{"compound": "Hg7O6Cl2", "space_group": "P-1", "system": "pH: 7", "method": "a Pourbaix diagram (r2SCAN+rVV10, with tabulated energies of ions and oxides)", "Gibbs free energy relative to the stable Pourbaix phases at 1.23 V and pH 7 [eV atom⁻¹]": 0.12, "dissolved plus gaseous atom fraction on an O- and H-free basis (pH = 7, E = 1.23 V) [%]": 100, "volume of oxygen-bearing solid decomposition products relative to the original volume at 1.23 V and pH 7": 0.0}
{"compound": "Ba3Yb2O5Br", "space_group": "P4/mmm", "system": "pH: 7", "method": "a Pourbaix diagram (r2SCAN+rVV10, with tabulated energies of ions and oxides)", "Gibbs free energy relative to the stable Pourbaix phases at 1.23 V and pH 7 [eV atom⁻¹]": 0.83, "dissolved plus gaseous atom fraction on an O- and H-free basis (pH = 7, E = 1.23 V) [%]": 100, "volume of oxygen-bearing solid decomposition products relative to the original volume at 1.23 V and pH 7": 0.0}
{"compound": "TiNi", "space_group": "P31m", "system": "pH: 7", "method": "a Pourbaix diagram (r2SCAN, with tabulated energies of ions and oxides)", "Gibbs free energy relative to the stable Pourbaix phases at 1.23 V and pH 7 [eV atom⁻¹]": 5.47, "dissolved plus gaseous atom fraction on an O- and H-free basis (pH = 7, E = 1.23 V) [%]": 50, "volume of oxygen-bearing solid decomposition products relative to the original volume at 1.23 V and pH 7": 1.2}
{"compound": "Ba2ScUO6", "space_group": "Fm-3m", "system": "pH: 7", "method": "a Pourbaix diagram (r2SCAN+U, with tabulated energies of ions and oxides)", "Gibbs free energy relative to the stable Pourbaix phases at 1.23 V and pH 7 [eV atom⁻¹]": 0.27, "dissolved plus gaseous atom fraction on an O- and H-free basis (pH = 7, E = 1.23 V) [%]": 50}
{"compound": "Rh3Hg4Tl2", "space_group": "I4/mcm", "system": "pH: 7", "method": "a Pourbaix diagram (r2SCAN, with tabulated energies of ions and oxides)", "Gibbs free energy relative to the stable Pourbaix phases at 1.23 V and pH 7 [eV atom⁻¹]": 1.41, "dissolved plus gaseous atom fraction on an O- and H-free basis (pH = 7, E = 1.23 V) [%]": 44, "volume of oxygen-bearing solid decomposition products relative to the original volume at 1.23 V and pH 7": 0.9}
{"compound": "Na5IO6", "space_group": "C2/m", "system": "pH: 7", "method": "a Pourbaix diagram (r2SCAN, with tabulated energies of ions and oxides)", "Gibbs free energy relative to the stable Pourbaix phases at 1.23 V and pH 7 [eV atom⁻¹]": 0.32, "dissolved plus gaseous atom fraction on an O- and H-free basis (pH = 7, E = 1.23 V) [%]": 100, "volume of oxygen-bearing solid decomposition products relative to the original volume at 1.23 V and pH 7": 0.0}
{"compound": "NbIrBe", "space_group": "P-62m", "system": "pH: 7", "method": "a Pourbaix diagram (r2SCAN, with tabulated energies of ions and oxides)", "Gibbs free energy relative to the stable Pourbaix phases at 1.23 V and pH 7 [eV atom⁻¹]": 5.09, "dissolved plus gaseous atom fraction on an O- and H-free basis (pH = 7, E = 1.23 V) [%]": 0.0, "volume of oxygen-bearing solid decomposition products relative to the original volume at 1.23 V and pH 7": 2.2}
{"compound": "CsRbHfF6", "space_group": "Cc", "system": "pH: 7", "method": "a Pourbaix diagram (r2SCAN, with tabulated energies of ions and oxides)", "Gibbs free energy relative to the stable Pourbaix phases at 1.23 V and pH 7 [eV atom⁻¹]": 0.29, "dissolved plus gaseous atom fraction on an O- and H-free basis (pH = 7, E = 1.23 V) [%]": 89, "volume of oxygen-bearing solid decomposition products relative to the original volume at 1.23 V and pH 7": 0.2}
{"compound": "Li2NiAlO4", "space_group": "P-1", "system": "pH: 7", "method": "a Pourbaix diagram (r2SCAN+U, with tabulated energies of ions and oxides)", "Gibbs free energy relative to the stable Pourbaix phases at 1.23 V and pH 7 [eV atom⁻¹]": 0.20, "dissolved plus gaseous atom fraction on an O- and H-free basis (pH = 7, E = 1.23 V) [%]": 75, "volume of oxygen-bearing solid decomposition products relative to the original volume at 1.23 V and pH 7": 0.7}
{"compound": "Sr2CuIrO6", "space_group": "I4/m", "system": "pH: 7", "method": "a Pourbaix diagram (r2SCAN, with tabulated energies of ions and oxides)", "Gibbs free energy relative to the stable Pourbaix phases at 1.23 V and pH 7 [eV atom⁻¹]": 0.23, "dissolved plus gaseous atom fraction on an O- and H-free basis (pH = 7, E = 1.23 V) [%]": 50, "volume of oxygen-bearing solid decomposition products relative to the original volume at 1.23 V and pH 7": 0.4}
{"compound": "CrAsO4", "space_group": "I41md", "system": "pH: 7", "method": "a Pourbaix diagram (r2SCAN+U, with tabulated energies of ions and oxides)", "Gibbs free energy relative to the stable Pourbaix phases at 1.23 V and pH 7 [eV atom⁻¹]": 0.23, "dissolved plus gaseous atom fraction on an O- and H-free basis (pH = 7, E = 1.23 V) [%]": 100, "volume of oxygen-bearing solid decomposition products relative to the original volume at 1.23 V and pH 7": 0.0}
{"compound": "Sr2GaSbO6", "space_group": "R-3", "system": "pH: 7", "method": "a Pourbaix diagram (r2SCAN, with tabulated energies of ions and oxides)", "Gibbs free energy relative to the stable Pourbaix phases at 1.23 V and pH 7 [eV atom⁻¹]": 0.20, "dissolved plus gaseous atom fraction on an O- and H-free basis (pH = 7, E = 1.23 V) [%]": 50, "volume of oxygen-bearing solid decomposition products relative to the original volume at 1.23 V and pH 7": 0.5}
{"compound": "SrBiSbO6", "space_group": "P312", "system": "pH: 7", "method": "a Pourbaix diagram (r2SCAN, with tabulated energies of ions and oxides)", "Gibbs free energy relative to the stable Pourbaix phases at 1.23 V and pH 7 [eV atom⁻¹]": 0.13, "dissolved plus gaseous atom fraction on an O- and H-free basis (pH = 7, E = 1.23 V) [%]": 33, "volume of oxygen-bearing solid decomposition products relative to the original volume at 1.23 V and pH 7": 0.6}
{"compound": "BaLaCoPdO6", "space_group": "R-3", "system": "pH: 7", "method": "a Pourbaix diagram (r2SCAN+U, with tabulated energies of ions and oxides)", "Gibbs free energy relative to the stable Pourbaix phases at 1.23 V and pH 7 [eV atom⁻¹]": 0.21, "dissolved plus gaseous atom fraction on an O- and H-free basis (pH = 7, E = 1.23 V) [%]": 50, "volume of oxygen-bearing solid decomposition products relative to the original volume at 1.23 V and pH 7": 0.4}
{"compound": "ilmenite NaBiO3", "space_group": "R-3", "system": "pH: 7", "method": "a Pourbaix diagram (r2SCAN+rVV10, with tabulated energies of ions and oxides)", "Gibbs free energy relative to the stable Pourbaix phases at 1.23 V and pH 7 [eV atom⁻¹]": 0.20, "dissolved plus gaseous atom fraction on an O- and H-free basis (pH = 7, E = 1.23 V) [%]": 50, "volume of oxygen-bearing solid decomposition products relative to the original volume at 1.23 V and pH 7": 0.6}
{"compound": "RhVO4", "space_group": "Pnc2", "system": "pH: 7", "method": "a Pourbaix diagram (r2SCAN, with tabulated energies of ions and oxides)", "Gibbs free energy relative to the stable Pourbaix phases at 1.23 V and pH 7 [eV atom⁻¹]": 0.11, "dissolved plus gaseous atom fraction on an O- and H-free basis (pH = 7, E = 1.23 V) [%]": 50, "volume of oxygen-bearing solid decomposition products relative to the original volume at 1.23 V and pH 7": 0.5}
{"compound": "MgSO3·5H2O", "space_group": "P1", "system": "pH: 7", "method": "a Pourbaix diagram (r2SCAN+rVV10, with tabulated energies of ions and oxides)", "Gibbs free energy relative to the stable Pourbaix phases at 1.23 V and pH 7 [eV atom⁻¹]": 0.15, "dissolved plus gaseous atom fraction on an O- and H-free basis (pH = 7, E = 1.23 V) [%]": 100, "volume of oxygen-bearing solid decomposition products relative to the original volume at 1.23 V and pH 7": 0.0}
{"compound": "Cs2TlNiO4", "space_group": "Cmc21", "system": "pH: 7", "method": "a Pourbaix diagram (r2SCAN+U, with tabulated energies of ions and oxides)", "Gibbs free energy relative to the stable Pourbaix phases at 1.23 V and pH 7 [eV atom⁻¹]": 0.51, "dissolved plus gaseous atom fraction on an O- and H-free basis (pH = 7, E = 1.23 V) [%]": 75, "volume of oxygen-bearing solid decomposition products relative to the original volume at 1.23 V and pH 7": 0.2}
{"compound": "Na2CuFeO4", "space_group": "P21/m", "system": "pH: 7", "method": "a Pourbaix diagram (r2SCAN+U, with tabulated energies of ions and oxides)", "Gibbs free energy relative to the stable Pourbaix phases at 1.23 V and pH 7 [eV atom⁻¹]": 0.28, "dissolved plus gaseous atom fraction on an O- and H-free basis (pH = 7, E = 1.23 V) [%]": 50, "volume of oxygen-bearing solid decomposition products relative to the original volume at 1.23 V and pH 7": 0.6}
{"compound": "Cs2Ta4O11", "space_group": "P3m1", "system": "pH: 7", "method": "a Pourbaix diagram (r2SCAN, with tabulated energies of ions and oxides)", "Gibbs free energy relative to the stable Pourbaix phases at 1.23 V and pH 7 [eV atom⁻¹]": 0.13, "dissolved plus gaseous atom fraction on an O- and H-free basis (pH = 7, E = 1.23 V) [%]": 33, "volume of oxygen-bearing solid decomposition products relative to the original volume at 1.23 V and pH 7": 0.7}
{"compound": "NiCN2", "space_group": "P63/mmc", "system": "pH: 7", "method": "a Pourbaix diagram (r2SCAN, with tabulated energies of ions and oxides)", "Gibbs free energy relative to the stable Pourbaix phases at 1.23 V and pH 7 [eV atom⁻¹]": 2.32, "dissolved plus gaseous atom fraction on an O- and H-free basis (pH = 7, E = 1.23 V) [%]": 100, "volume of oxygen-bearing solid decomposition products relative to the original volume at 1.23 V and pH 7": 0.0}
{"compound": "Er2NiSb2", "space_group": "R3m", "system": "pH: 7", "method": "a Pourbaix diagram (r2SCAN, with tabulated energies of ions and oxides)", "Gibbs free energy relative to the stable Pourbaix phases at 1.23 V and pH 7 [eV atom⁻¹]": 5.28, "dissolved plus gaseous atom fraction on an O- and H-free basis (pH = 7, E = 1.23 V) [%]": 20, "volume of oxygen-bearing solid decomposition products relative to the original volume at 1.23 V and pH 7": 1.2}
{"compound": "Ni3SnP6", "space_group": "C2/c", "system": "pH: 7", "method": "a Pourbaix diagram (r2SCAN, with tabulated energies of ions and oxides)", "Gibbs free energy relative to the stable Pourbaix phases at 1.23 V and pH 7 [eV atom⁻¹]": 6.21, "dissolved plus gaseous atom fraction on an O- and H-free basis (pH = 7, E = 1.23 V) [%]": 90, "volume of oxygen-bearing solid decomposition products relative to the original volume at 1.23 V and pH 7": 0.2}
{"compound": "LiCaCo(OH)6", "space_group": "P1", "system": "pH: 7", "method": "a Pourbaix diagram (r2SCAN+rVV10, with tabulated energies of ions and oxides)", "Gibbs free energy relative to the stable Pourbaix phases at 1.23 V and pH 7 [eV atom⁻¹]": 0.13, "dissolved plus gaseous atom fraction on an O- and H-free basis (pH = 7, E = 1.23 V) [%]": 67, "volume of oxygen-bearing solid decomposition products relative to the original volume at 1.23 V and pH 7": 0.3}
{"compound": "VFe2B2", "space_group": "Pmmn", "system": "pH: 7", "method": "a Pourbaix diagram (r2SCAN, with tabulated energies of ions and oxides)", "Gibbs free energy relative to the stable Pourbaix phases at 1.23 V and pH 7 [eV atom⁻¹]": 5.27, "dissolved plus gaseous atom fraction on an O- and H-free basis (pH = 7, E = 1.23 V) [%]": 60, "volume of oxygen-bearing solid decomposition products relative to the original volume at 1.23 V and pH 7": 1.1}
{"compound": "Pa2Mo2O11", "space_group": "Cmm2", "system": "pH: 7", "method": "a Pourbaix diagram (r2SCAN, with tabulated energies of ions and oxides)", "Gibbs free energy relative to the stable Pourbaix phases at 1.23 V and pH 7 [eV atom⁻¹]": 0.11, "dissolved plus gaseous atom fraction on an O- and H-free basis (pH = 7, E = 1.23 V) [%]": 50, "volume of oxygen-bearing solid decomposition products relative to the original volume at 1.23 V and pH 7": 0.3}
{"compound": "Li3Cr2O5", "space_group": "P1", "system": "pH: 7", "method": "a Pourbaix diagram (r2SCAN+U, with tabulated energies of ions and oxides)", "Gibbs free energy relative to the stable Pourbaix phases at 1.23 V and pH 7 [eV atom⁻¹]": 0.37, "dissolved plus gaseous atom fraction on an O- and H-free basis (pH = 7, E = 1.23 V) [%]": 100, "volume of oxygen-bearing solid decomposition products relative to the original volume at 1.23 V and pH 7": 0.0}
{"compound": "FeNiSi2", "space_group": "P21", "system": "pH: 7", "method": "a Pourbaix diagram (r2SCAN, with tabulated energies of ions and oxides)", "Gibbs free energy relative to the stable Pourbaix phases at 1.23 V and pH 7 [eV atom⁻¹]": 5.69, "dissolved plus gaseous atom fraction on an O- and H-free basis (pH = 7, E = 1.23 V) [%]": 62, "volume of oxygen-bearing solid decomposition products relative to the original volume at 1.23 V and pH 7": 0.8}